Q: What does r²SCAN give for Cs2HgCl4 [Pnma, no. 62]?
A: The computed least direct gap is 3.45 eV.

Measurements on Ni3TeO6 (R3) find a band gap of 2.6 eV (single crystal, optical transmittance).
Q: What does B3LYP give for Ni3TeO6 [R3, no. 146] (using the r2SCAN+U-optimized structure)?
A: The computed least direct gap is 3.61 eV.

Task: estimate the HSE result for rhombohedral CsGeBr3.
Answer: computed least direct gap 2.23 eV

Experiment gives Fe2GeO4 (Fd-3m) an optical gap of 2.3 eV (spinel, single crystal, approximate, optical absorption edge).
Q: What does HSEsol give for spinel Fe2GeO4?
A: The computed least direct gap is 2.05 eV.